DFT results

* trigonal ordered PtSe1.25Te0.75 (P3m1, No. 156), neutral platinum on the tellurium site (Pt_Te) (site 2 of 3), 36-atom host supercell: PBE+D3(BJ) average DOS within approximately ±0.4 eV of the Fermi level 0.309 states/eV per atom
* xenotime YPO4 (I4_1/amd, No. 141): DFT (LDA) theoretical VBM–CBM gap 5.9 eV; vs experiment: optical gap 8.55 eV (powder, 7 K, exciton peak in VUV luminescence excitation spectrum)
* tetragonal Br3 Cs1 Pb1 (I4/mcm, No. 140), (100) slab, d_slab = 12.5 Å: DFT (LDA) (remark: doubtful: it includes the strain energy of another functional's geometry) surface formation energy 0.2 J m-2
* SnGeSi2O8 (Pmmm): MACE-MPA-0 (machine-learned potential) volume per atom 10 Å³ per atom
* trigonal Nb1 S2 Se2 W1 (P3m1, No. 156), neutral selenium vacancy (V_Se) (next to 3 W), 24-atom host supercell: GFN1-xTB (tight binding) average DOS within approximately ±0.4 eV of the Fermi level 0.582 states/eV per atom
* rhombohedral Ge1 Mg2 O6 Ti1 (R3, No. 146), indium-for-germanium substitution (In_Ge), site fraction 1/4: DFT-PBE lattice parameter along the a axis 5.108 Å, lattice constant c 14.04 Å, mean dopant–neighbour distance over the 6 closest atoms 2.166 Å, change in average atomic volume 2.693 %
* rock-salt ScN, (001) slab, d_slab = 6.8 Å: DFT-PBEsol (remark: doubtful: the gap is so narrow that the bands may be crossed or inverted) theoretical E_g^dir 0.124 eV; vs experiment: bulk ScN (rock-salt, Fm-3m): smallest direct gap 2.1 eV
* monoclinic Ga3 Sn1 (Cm, No. 8), (010) slab, d_slab = 5.2 Å: DFT-PBE mean nearest-neighbour distance 2.607 Å, film thickness (nucleus to nucleus) 2.854 Å, min. internuclear distance 2.553 Å
* monoclinic Al7 As6 P1 (Cm, No. 8), cadmium-for-aluminum substitution (Cd_Al) (site 1 of 4), site fraction 1/14: DFT-r2SCAN (remark: doubtful: it includes the strain energy of another functional's geometry) substitution energy E_sub 1.8 eV
* EuGe2-type CaSi2 (P-3m1, No. 164): DFT-PBEsol (remark: doubtful: it includes the strain energy of another functional's geometry) E_form -0.4 eV/atom; vs experiment: CaSi2 (R-3m): formation enthalpy -151 kJ/mol
* orthorhombic ordered Mg0.5Zn0.5O (Cmmm, No. 65), (010) slab, d_slab = 3.9 Å: PET-OMat-S (machine-learned potential) surface formation energy 3.0 J m-2
* trigonal C3 Si2 Sn1 (P3m1, No. 156), neutral carbon on the silicon site (C_Si) (site 2 of 2), 54-atom host supercell: r²SCAN0 theoretical largest E_g near the Fermi energy 2.337 eV, theoretical energy gap between occupied and unoccupied states 2.337 eV
* orthorhombic O5 Ta2 (Cmmm, No. 65), (100) slab, d_slab = 7.7 Å: HSE06@PBE electron affinity 3.3 eV; vs experiment: O5 Ta2 (phase not stated): electron affinity 3.2 eV
* rhombohedral Pb1 S1 Se1 Sn1 (R3m, No. 160): DFT-PBE E_form -0.5 eV/atom
* monoclinic Al2 Cu3 (C2/m, No. 12), (001) slab, d_slab = 4.3 Å: DFT-PBEsol average DOS within approximately ±0.2 eV of the Fermi level 0.441 states/eV per atom
* monoclinic Hf2 S5 Se3 Sn2 (Cm, No. 8): B3LYP theoretical VBM–CBM gap 0.7 eV
* orthorhombic Nb1 O8 Ru2 V1 (Immm, No. 71): HSE03 magnetic moment 0.3 μB per atom
* hexagonal Cd1 Zn5 (P-6m2, No. 187): DFT (LDA) average DOS within approximately ±0.4 eV of the Fermi level 0.258 states/eV per atom
* cubic Cd1 O1 (Fm-3m, No. 225), (110) slab, d_slab = 8.3 Å: BLYP workfunction 4.8 eV
* monoclinic Co2 Ni3 Si10 (C2/m, No. 12): DFT-PBE average DOS within approximately ±0.4 eV of the Fermi level 0.207 states/eV per atom
* NbSiC2 (P3m1): DFT-r2SCAN average DOS within approximately ±0.4 eV of the Fermi level 0.253 states/eV per atom
* Mo1 S1 Te1, phosphorus-for-sulfur substitution (P_S) in a sheet, doped with 14.3% phosphorus: SCAN (remark: doubtful) IP 4.5 eV
* rhombohedral Li1 Nb1 S3 (R3c, No. 161), (11-20) slab, d_slab = 12.6 Å: HSE06@PBE electron affinity 4.7 eV
* trigonal Ge1 Pd2 (P31m, No. 157): DFT-r2SCAN average DOS within approximately ±0.4 eV of the Fermi level 0.228 states/eV per atom
* orthorhombic B4 Os1 Ru1 (Pmm2, No. 25), (110) slab, d_slab = 12.2 Å: DFT-r2SCAN average DOS within approximately ±0.2 eV of the Fermi level 0.287 states/eV per atom
* cubic BaMnO3, neutral interstitial oxygen (O_i), relative to the pure elements, supercell of 40 atoms: WC (remark: doubtful: it includes the strain energy of another functional's geometry) formation energy 2.3 eV
* orthorhombic Cr1 O3 Zr1 (Pnma, No. 62), nitrogen-for-oxygen substitution (N_O) (2-fold site), doped with 8.33% nitrogen: BLYP (remark: not the ground state; doubtful: the moment doesn't fit the electron count, so bands are partly filled on this k-mesh) theoretical largest E_g near the Fermi energy 0.538 eV, theoretical energy gap between occupied and unoccupied states 0.000 eV
* delta′-Ti2N (I41/amd): DFT-r2SCAN volume per atom 13 Å³ per atom; vs experiment: volume 12.58 Å³/atom (diffraction)
* orthorhombic Ge1 O8 Si1 Sn2 (Imm2, No. 44): DFT-PBEsol electron band mass 0.23 m_e
* monoclinic Mo1 S2 Se2 W1 (Cm, No. 8), 2D sheet, 2L: DFT-PBEsol theoretical VBM–CBM gap 1.1 eV; vs experiment: Mo1 S2 Se2 W1 (alloy, P63/mmc): optical gap 1.74 eV (nanostructure, UV-Vis absorbance)
* zinc-blende GaAs (F-43m), (110) surface, 12.2 Å film: Tersoff (force field) surface formation energy 0.9 J m-2; vs experiment: surface energy 0.86 J/m² (zinc-blende, (110) face)
* zinc-blende HfC (F-43m, No. 216), (110) slab, d_slab = 10.7 Å: DFT-PBE surface formation energy 2.0 J m-2; vs experiment: HfC (phase not stated): mean surface energy 1.825 J/m² (1773 K, multiphase equilibrium)